Co2BeSi (Fm-3m) by a learned potential, Reuss's bound at 300 K, on a structure that the potential relaxed and DFT didn't -> MLFF Reuss bound on the bulk modulus at T = 300 K 219 GPa
CaBe2Si2 (C2/m), without spin polarization by r2SCAN+rVV10 -> mass per unit volume 2.54 g/cc, E_coh per atom 4.20 eV/atom, N(EF) 0.108 per eV per atom
Tb2AgZn (P4/mmm) by r2SCAN (remark: 4f moments left out) -> net spin moment 0.00 μ_B/atom
Ba2ZnTeO6 (Fm-3m) by G0W0 with the Wannier-Mott model (from r2SCAN) -> G0W0-BSE energy of the first direct exciton 3.07 eV
3R beta-copper(I) thiocyanate (R3m), temperature: 300, bands: hse06, carriers: holes, doping: 19 by perturbation theory (r2SCAN) -> ε_inf specified in the AMSET settings 4.6
BiAsO3 (Cc) by G0W0@r2SCAN (with r2SCAN's spin-orbit coupling added) -> minimum vertical band gap from one-shot GW with spin-orbit coupling 4.24 eV, calculated G₀W₀+SOC gap difference Eg(direct) − Eg(fundamental) 0.05 eV
HfCuSn (P63mc) by r2SCAN -> average volume per atom 18.4 Å³/atom
Sn2TeI2 (R-3m) by DD-r2SCANH with spin-orbit coupling -> Eg^dir − Eg (DD-r2SCANH) 0.00 eV
α-SnS (Pnma) by HSE06 -> calculated Eg 0.67 eV; vs experimental value: band gap 1.16 eV (orthorhombic (GeS-type, Pnma), single crystal, 20 K, x-polarised optical absorption)
Ti6CuAl (Pm-3) by r2SCAN -> net spin moment 0.08 μ_B/atom
Na5AgBiAs (P-6m2) by r2SCAN -> average volume per atom 25.8 Å³/atom
KSnP (P3m1) by r2SCAN+rVV10 -> net spin moment 0.00 μ_B/atom
LaAcBr6 (P-6), temperature: 300 by r2SCAN+rVV10 -> maximum directional lattice thermal conductivity at 300 K from the Boltzmann transport equation with r2SCAN 2.10 W/(m K), worst-direction phonon thermal conductivity kph at 300 K (Boltzmann transport, r2SCAN) 1.17 W/(m K), max-to-min anisotropy ratio of the phonon thermal conductivity at 300 K from r²SCAN BTE calculations 1.80, isotope-pure κph at T = 300 K, averaged over directions (BTE, r2SCAN) 1.48 W/(m K), average phonon broadening relative to mode frequency at 300 K from the BTE with the r2SCAN functional 2.1 %, ratio of coherence conductivity κc to total lattice thermal conductivity κL at 300 K (BTE with the r2SCAN functional) 10 %
SrCaS2 (R-3m) by r2SCAN -> electron band mass 0.43 mₑ
Hf3Ni3Sb4 (I-43d), compare: mixture by LDA -> band gap calculated within the local density approximation 0.56 eV
lithium cobalt oxide (P-3m1) by r2SCAN+U -> high-frequency dielectric constant 5.29, minimum optical vibrational frequency 162 cm^-1, highest optical phonon frequency for q → 0 including the nonanalytic term 716 cm^-1, vibrational frequency of lithium moving in phase with its own copies 345 cm^-1